First-principles data

Calculations on Ga₃B₃N₅As [No. 156] (at 2 gigapascals) with rev-vdW-DF2 yield a cell volume per atom of 10.0 Å³/atom.

With PBEsol, we obtain for InGa2AsSb2 [Cm] (+1.6% uniaxial strain along [100]) a cell volume per atom of 28.7 Å³/atom.

With PET-OMat-S (machine-learned potential), we obtain for Ga₄Al₂P₃As₃ [No. 8] a cell volume per atom of 22.2 Å³/atom.

With GFN1-xTB (tight binding), we obtain for InGa₄YN₆ [No. 8] a cell volume per atom of 12.9 Å³/atom.

With PW91, we obtain for Ni₅Ge₃ [No. 15] (at 20 gigapascals) a cell volume per atom of 11.5 Å³/atom.

Calculations on NbMnCoAl [F-43m] (-1% biaxial strain in the (001) plane) with PBEsol yield a cell volume per atom of 12.6 Å³/atom.

With CHGNet 0.3.0 (machine-learned potential), we obtain for Li₃Ti₈O₁₆ [No. 115] (uniaxial [001] strain of -1.5%) a cell volume per atom of 11.2 Å³/atom.

Calculations on Mg₅HgO₆ [No. 65] with PBEsol yield a cell volume per atom of 10.5 Å³/atom.

With PBE, we obtain for YScAl₂O₆ [No. 164] (+0.5% equibiaxial strain in (101̄0)) a cell volume per atom of 11.4 Å³/atom.

With SevenNet-l3i5 (machine-learned potential), we obtain for Cu2TeSe [P-6m2] a cell volume per atom of 23.0 Å³/atom.

Calculations on BaPbZr₂O₆ [No. 25] with AM05 yield a cell volume per atom of 14.6 Å³/atom.

In experiments on unstrained InSb (F-43m), the volume is 33.98 Å³/atom (diffraction). Calculations on indium(III) antimonide-I (uniaxial [111] strain of -1.2%) with PBEsol yield a cell volume per atom of 34.5 Å³/atom.

Calculations on Ta₄OsFe₂Ir [No. 166] (uniaxial [0001] strain of -3.6%) with PBEsol yield a cell volume per atom of 14.9 Å³/atom.

In the lab, MnS (F-43m) shows a volume of 21.95 Å³/atom (diffraction). Calculations on manganese monosulfide [No. 119] with r2SCAN yield a cell volume per atom of 21.3 Å³/atom.

With PET-OMat-S (machine-learned potential), we obtain for Sc₂GaN₃ [No. 71] a cell volume per atom of 11.0 Å³/atom.

Calculations on CdSnZn₂O₄ [No. 44] (at 7.5 gigapascals) with MACE-MPA-0+D3(BJ) (machine-learned potential) yield a cell volume per atom of 13.3 Å³/atom.